compound  space group  system  functional  remark  result  experimental value
TaPt  #123  -  r2SCAN+SOC  -  formation enthalpy -0.69 eV per atom  -
In2Al2PAs3  #38  -  DD-RSH-CAM  -  computed largest energy gap near the Fermi level 1.676 eV; computed energy of the lowest unoccupied state relative to the highest occupied state 1.676 eV  -
MnTe2 (manganese ditelluride)  #63  niobium substituting for manganese, sublattice concentration 1/8  LDA  -  N(E) within ~0.4 eV of E_F 0.552 states/eV per atom; electron spin polarization in an energy window around E_F -6.81 %; total spin moment m_s of the cell 2.189 μB; maximum site-projected spin moment 2.947 μB  -
thortveitite-type indium pyrosilicate  -  germanium substituting for oxygen (site 3 of 3), sublattice concentration 1/28  HSE06  doubtful: the cell isn't fully relaxed  computed largest energy gap near the Fermi level 2.196 eV; computed energy of the lowest unoccupied state relative to the highest occupied state 2.196 eV  -
TiPt2S2Se4  P-3m1  -  TPSS  doubtful: the average over energy may be far from the value at the Fermi level itself, and can even change the other way  N(E) within ~0.4 eV of E_F 0.339 states/eV per atom  -
Z phase (NbCrN)  -  cobalt substituting for chromium, sublattice concentration 1/8  PET-OMat-S (machine-learned potential)  -  ΔE_sub 0.67 eV  -
Mo2CoNi2Si4  #164  (10-10)-oriented surface, 13.0-Å-thick slab  LDA  doubtful: it includes the strain energy of another functional's geometry  surface formation energy 2.12 J/m^2  -
K2NaGaAs2  -  slab model of the (010) surface, t ≈ 7 Å, outermost K atoms replaced with Rb  r2SCAN  -  computed electronic band gap 0.83 eV  -
NiAlCu3  #8  -  EAM (force field)  -  cell volume per atom 12.5 Å³ per atom  -
Ag2HgGeS3Te  #8  (0 1 0)-oriented surface, 4.0-Å-thick slab  HISS  doubtful: it includes the strain energy of another functional's geometry  surface formation energy 0.36 J/m^2  -
Ho2CF2  #164  -  PBEsol  -  maximum site-projected spin moment 3.780 μB  -
FeRhNi6  #187  neutral rhodium on the nickel site (site 2 of 2), 24-atom cell, chemical potentials of the pure elements  PBEsol  -  formation energy E_f 0.19 eV  -
Cd4Zn4Te3S5  #8  -  PBEsol+D3(BJ)  -  computed electronic band gap 0.69 eV  -
Y6SbP2Se3  P-1  C substituting for P, 1 in 6  PBEsol  -  N(E) within ~0.4 eV of E_F 0.296 states/eV per atom  -
PtFeO2  -  (11-20) film, about 8 Å thick (on the ordered crystal's own axes)  r2SCAN  -  computed electronic band gap 0.00 eV  -
AgAu2InSb2  #115  neutral antimony vacancy defect (site 2 of 2), 24-atom cell, chemical potentials of the pure elements  HSE06  doubtful: it includes the strain energy of another functional's geometry  formation energy E_f 0.98 eV  -
Mg2Hg2Pb3GeAs8  #5  -  LDA  doubtful: it includes the strain energy of another functional's geometry  formation enthalpy -0.02 eV per atom  -
MgTiO3 (magnesium metatitanate)  #2  -  SevenNet-l3i5 (machine-learned potential)  -  cell volume per atom 14.7 Å³ per atom  MgTiO3 (R-3): volume 10.26 Å³/atom (diffraction)
Cu2RhTi3  #123  -  MACE-MPA-0 (machine-learned potential)  -  cell volume per atom 14.7 Å³ per atom  -
Cs2Pb2STe2  C2/m  (010) surface, 7.9 Å film  PBEsol  -  surface formation energy 0.19 J/m^2  -
Ti8C3N2  #12  (1 1 0)-oriented surface, 5.1-Å-thick slab  GAM  -  N(E) within ~0.2 eV of E_F 1.126 states/eV per atom  -
laitakarite (Bi4Se3)  R-3m  Fe substituting for Bi (3-fold site), 25% Fe  rev-vdW-DF2+U  doubtful: the moment doesn't fit the electron count, so bands are partly filled on this k-mesh  computed energy of the lowest unoccupied state relative to the highest occupied state 0.000 eV  -
Y5ScAl4  P4/mmm  (110) surface, 7.5 Å film  HSE06  -  computed electronic band gap 0.00 eV  -
Hf2MoRu  #123  (1 1 0)-oriented surface, 6.8-Å-thick slab  r2SCAN+SOC  doubtful: it includes the strain energy of another functional's geometry  surface formation energy 2.52 J/m^2  -